Calculated properties

formula, space group, system, measured, theory, remark, result
NbAs₂, C2/m, "biaxial ε_∥ = +1.5%, (001) plane", "unstrained NbAs2 (monoclinic, C2/m): highest zone-centre phonon = 300 cm⁻¹ (single crystal, 10 K, polarized Raman scattering)", optPBE-vdW, without LO-TO splitting, highest zone-center phonon 268 cm⁻¹
WPdNi₂Ge₂, P4mm, -, -, r²SCAN, -, density 11.29 g/cm³; mean distance to the nearest neighbour 2.421 Å; lattice constant a 3.613 Å; lattice constant c 6.230 Å; mean distance from the W site to its 9 nearest neighbours 2.678 Å
Mg2ZnCu3, R-3m, -, -, r²SCAN, -, volume 14.4 Å³ per atom
Cs₂KRhH₆, Fm3̄m, -, -, vdW-DF2, -, formation energy -0.49 eV per atom
Li₄SrSb₂, R3̄m, "+3% shear, axes [11̄00] and [0001]", -, PET-OMat-S (machine-learned potential), -, energy relative to the unstrained cell 1.235 meV/atom; shear stress 0.550 GPa
BaPtAu₄, Cmmm, -, -, r²SCAN, -, volume 21.5 Å³ per atom
antiperovskite Mg₃NSb, -, -, -, GAM, -, volume 17.0 Å³ per atom
α-PbO2-type GeO₂, -, "+4.5% shear, axes [010] and [100]", "unstrained GeO2 (amorphous): optical gap = 5.6 eV (absorption edge, fused glass)", TPSSh, -, calculated band gap 3.29 eV
spinel CdIn2O4, Fd-3m, -, -, r²SCAN+D3(BJ), without LO-TO splitting, highest zone-center phonon 609 cm⁻¹
Mg₂Pb₂SnS₅, R3m, pressurized to 3 GPa, -, r²SCAN, -, volume 21.7 Å³ per atom
Ba4PN, P2/m, -, -, MACE-MPA-0 (machine-learned potential), -, formation energy -0.58 eV per atom
Na2SiGeH6, Pm, -, -, r²SCAN, -, density 1.878 g/cm³; mean distance to the nearest neighbour 1.741 Å; lattice constant a 4.451 Å; lattice constant b 4.954 Å; lattice constant c 6.166 Å; β of the conventional cell 96.62 °
In₂SeI₄, I4/mmm, -, -, optB88-vdW, -, bulk modulus 14 GPa
BaCa₂Br₆, P3̄1m, +2.4% axial strain in the [0001] direction, -, HSE06, -, lattice constant a 7.416 Å; lattice constant c 7.137 Å; density 3.404 g/cm³; mean distance to the nearest neighbour 2.945 Å; shortest distance from Br to its first shell of neighbours 2.906 Å; longest distance from Br to its first shell of neighbours 3.264 Å
GdTeSe₂O, P4/nmm, -, -, PBEsol, -, lowest optical phonon at the zone centre (negative if imaginary) 35.34 cm⁻¹
MgYZnGe₂, P3m1, -, -, MACE-MPA-0 (machine-learned potential), -, shear modulus (Hill average) 35.43 GPa; Young's modulus (Hill average) 90.62 GPa; elastic constant C11 117.1 GPa; elastic constant C12 41.01 GPa; elastic constant C13 42.93 GPa; elastic constant C33 127.6 GPa
AgCuZnSiTe₄, I4̄, -, -, PET-OMat-S (machine-learned potential), -, volume 29.0 Å³ per atom
Pb3Sn2SeTe4, I4mm, "+2.4% uniaxial strain along [100], other dimensions held", -, r²SCAN+rVV10, -, "energy relative to the unstrained cell 4.607 meV/atom; uniaxial stress, positive in tension 1.855 GPa"
TiMn₂O₆, P3̄1m, -, -, SevenNet-0 (machine-learned potential), not the ground state, lowest optical phonon at the zone centre (negative if imaginary) 131.7 cm⁻¹
NaLiBe₂Sb₂, P3̄m1, "ε = +3.6% along [112̄0], all other strain components zero", -, AM05, -, lowest optical phonon at the zone centre (negative if imaginary) 41.68 cm⁻¹
Ga₃AsN₂, Cmc2₁, -, -, r²SCAN+rVV10, -, energy of mixing from GaN and GaAs in the P63mc structure 175.8 meV/atom
β-TeO₃, -, -3% biaxial (0001) strain at constant perpendicular cell length, -, r²SCAN, -, mean distance to the nearest neighbour 1.901 Å; shortest distance from Te to its first shell of neighbours 1.901 Å; longest distance from Te to its first shell of neighbours 1.901 Å
β-Mg₂P₂O₇, -, -, -, HSE06, -, calculated band gap 7.54 eV
Mg₆IrRh₂, P3̄m1, -, -, AM05, -, formation energy -0.24 eV per atom
SnPb₃S₃Se, Cm, -, -, HSE06, doubtful: it includes the strain energy of another functional's geometry, energy of mixing from Pb4S3Se and Sn4S3Se in the C2/m structure 8.600 meV/atom
HfSe₂Br₂, C2/m, -, -, r²SCAN+D3(BJ), -, formation energy -1.35 eV per atom
CuCd2GaSe4, I-4, -, -, OFR2, -, formation energy -0.58 eV per atom
TiZrSnC, P6₃mc, -, -, PBEsol, without LO-TO splitting, highest zone-center phonon 590 cm⁻¹
Sr2CdO3, I4/mmm, at 16 GPa, -, HSE06+BSE, -, refractive index at 589 nm with excitons 2.167
Zr₂V₂CN₃, Cmmm, -, -, HSE06, -, volume 10.6 Å³ per atom
BeCd₃S₄, P4̄3m, "biaxial ε_∥ = -0.5%, (001) plane", -, PBEsol, -, "energy relative to the unstrained cell 0.307 meV/atom; mean in-plane stress, positive in tension -0.354 GPa"
BaSrMg₄Ag₆, P6/mmm, +4.5% biaxial (101̄0) strain at constant perpendicular cell length, -, HISS, -, calculated band gap 0.00 eV